As measured, AlN (P63mc) has a zone-centre LO phonon of 912 cm⁻¹ (hexagonal, single crystal, E1, infrared spectroscopy).
Task: estimate the BLYP result for wurtzite aluminum nitride [P6_3mc, #186].
Answer: highest phonon at Γ with LO-TO splitting 878 cm⁻¹

In experiments on CoBr2 (P-3m1), the formation enthalpy is -55.5 kcal/mol (298 K).
Q: What does PBE+U give for CoBr2 [P-3m1]?
A: The formation energy is -0.56 eV per atom.

In experiments on GaS (P63/mmc), the band gap is 2.53 eV.
Task: estimate the G₀W₀@PBE result for β-gallium(II) sulfide [P6_3/mmc, #194] (r2SCAN+rVV10 optimized structure).
Answer: theoretical band gap 2.59 eV

Task: estimate the r2SCAN+D4 result for iron aluminate spinel (remark: in its own antiferromagnetic order).
Answer: net magnetic moment 0.00 μB per atom

Q: What does r2SCANh give for YNiSb [F-43m, #216] (r2SCAN-optimized structure)?
A: The theoretical least direct gap is 1.62 eV.

Q: What does vdW-DF2 give for Nb4AlC3 MAX phase?
A: The volume is 13.7 Å³ per atom.

Experimentally, Cs2MgSn3Se8 (P212121) has a volume of 33.29 Å³/atom (293 K, diffraction).
Task: estimate the DFT (PBE) result for Cs2MgSn3Se8 [P212121].
Answer: volume 37.5 Å³ per atom

In experiments on GdMnO3 (Pnma), a = 5.866, b = 7.431, c = 5.318 Å (diffraction, on the paper's own axes).
Task: estimate the vdW-DF2 result for perovskite gadolinium manganite.
Answer: lattice constant a 6.133 Å, lattice constant b 7.518 Å and lattice constant c 5.442 Å

Experiment gives ZrPd3 (P63/mmc) a formation enthalpy of -338 kJ/mol.
Q: What does DFT (PBE) give for D024 ZrPd3?
A: The formation energy is -0.83 eV per atom.

Experimentally, Cs2TeBr6 (Fm-3m) has a volume of 35.85 Å³/atom (diffraction).
Q: What does r2SCAN+D4 give for vacancy-ordered double perovskite Cs2TeBr6 [Fm-3m]?
A: The volume is 36.7 Å³ per atom.

When CaV2O6 (C2/m) is measured, a = 10.049, b = 3.671, c = 7.033 Å (powder XRD, on the paper's own axes).
Q: What does HSE06+D3 give for calcium metavanadate [C2/m, #12]?
A: The lattice constant a is 9.765 Å, the lattice constant b is 3.619 Å, the lattice constant c is 7.055 Å and the cell angle β is 104.59 degrees.

Measurements on TiAl3 (I4/mmm) find a = 3.854, c = 8.584 Å (DO22, powder diffraction).
Task: estimate the revTPSS result for D022 titanium trialuminide.
Answer: lattice constant a 3.820 Å and lattice constant c 8.557 Å